Relaxed structures from a DFT study of Si (Fd-3m) with S on 0.781% of the Si sites (3.9×10²⁰ cm⁻³); periodic array of neutral dopants, at the undoped r2SCAN lattice

They can include metastable forms, forms that only their symmetry keeps from distorting, and reference structures, such as a clean host or a free molecule. Many lattices were held, and may come from another functional.

A doped cell (1 S and 127 Si atoms), relaxed in r2SCAN on the undoped crystal's lattice:
128
Lattice="0 10.8887 10.8887 10.8887 0 10.8887 10.8887 10.8887 0" pbc="T T T"
Si 0.678 0.664 0.683
Si 3.419 3.405 0.683
Si 6.128 6.127 0.683
Si 8.845 8.844 0.683
Si 3.403 0.681 3.405
Si 0.683 3.401 3.402
Si 6.128 3.405 3.405
Si 3.405 6.125 3.403
Si 8.847 6.125 3.403
Si 6.128 8.844 3.4
Si 11.566 8.844 3.405
Si 8.847 11.567 3.403
Si 4.764 4.763 4.764
Si 7.486 7.486 4.763
Si 10.209 10.208 4.764
Si 12.93 12.93 4.766
Si 6.125 0.682 6.125
Si 3.404 3.402 6.125
Si 8.845 3.405 6.122
Si 0.683 6.126 6.127
Si 6.128 6.122 6.122
Si 11.566 6.127 6.122
Si 3.419 8.845 6.123
Si 8.849 8.844 6.122
Si 14.29 8.847 6.125
Si 6.127 11.553 6.123
Si 11.569 11.568 6.125
Si 8.846 14.289 6.127
Si 7.485 4.763 7.486
Si 4.766 7.479 7.484
Si 10.209 7.486 7.486
Si 7.493 10.206 7.484
Si 12.93 10.208 7.486
Si 10.21 12.93 7.486
Si 15.653 12.93 7.486
Si 12.93 15.651 7.486
Si 8.845 0.681 8.847
Si 6.125 3.403 8.846
Si 11.567 3.405 8.831
Si 3.403 6.123 8.847
Si 8.847 6.125 8.845
Si 14.291 6.127 8.847
Si 6.127 8.845 8.831
Si 11.569 8.847 8.846
Si 17.013 8.847 8.848
S 3.403 11.569 8.847
Si 8.849 11.569 8.847
Si 14.291 11.569 8.847
Si 11.569 14.291 8.848
Si 8.847 17.014 8.85
Si 0.678 8.845 8.863
Si 6.127 14.294 8.863
Si 10.211 4.761 10.21
Si 7.483 7.489 10.21
Si 12.93 7.488 10.208
Si 10.21 10.208 10.208
Si 15.653 10.208 10.208
Si 7.493 12.933 10.21
Si 12.93 12.93 10.208
Si 18.373 12.93 10.208
Si 10.209 15.652 10.208
Si 15.653 15.651 10.208
Si 12.928 18.368 10.21
Si 4.822 10.15 10.266
Si 8.848 3.401 11.567
Si 6.123 6.126 11.567
Si 11.571 6.124 11.567
Si 3.387 8.845 11.571
Si 8.846 8.849 11.567
Si 14.293 8.847 11.569
Si 6.127 11.585 11.571
Si 11.569 11.57 11.569
Si 17.013 11.568 11.569
Si 8.849 14.294 11.572
Si 14.29 14.291 11.569
Si 11.566 17.011 11.572
Si 12.928 4.761 12.927
Si 10.209 7.487 12.93
Si 15.652 7.486 12.93
Si 7.483 10.206 12.927
Si 12.93 10.208 12.929
Si 18.374 10.208 12.93
Si 4.766 12.933 12.937
Si 10.209 12.93 12.93
Si 15.653 12.93 12.929
Si 21.1 12.932 12.927
Si 7.486 15.653 12.931
Si 12.93 15.652 12.93
Si 18.374 15.652 12.93
Si 10.208 18.374 12.931
Si 15.654 18.378 12.927
Si 12.928 21.095 12.937
Si 8.847 6.125 14.291
Si 6.123 8.849 14.29
Si 11.571 8.849 14.293
Si 8.847 11.572 14.291
Si 14.291 11.569 14.289
Si 11.566 14.294 14.289
Si 17.011 14.289 14.293
Si 14.289 17.014 14.291
Si 15.655 10.206 15.646
Si 12.928 12.933 15.646
Si 12.929 7.489 15.656
Si 10.211 10.206 15.656
Si 7.485 12.93 15.653
Si 18.371 12.932 15.656
Si 15.654 15.649 15.656
Si 10.208 15.653 15.652
Si 21.097 15.652 15.653
Si 12.93 18.375 15.653
Si 18.374 18.375 15.653
Si 15.653 21.097 15.654
Si 8.848 8.849 17.016
Si 11.567 11.585 17.011
Si 14.275 14.294 17.011
Si 17.011 17.012 17.016
Si 12.872 10.15 18.316
Si 15.711 12.989 18.316
Si 10.201 12.933 18.372
Si 18.371 15.649 18.373
Si 12.928 15.659 18.372
Si 15.653 18.376 18.374
Si 21.1 18.378 18.373
Si 18.373 21.097 18.374
Si 15.655 15.659 21.099
Si 18.374 18.375 21.097
Si 21.09 21.095 21.099
Si 12.872 12.989 21.155
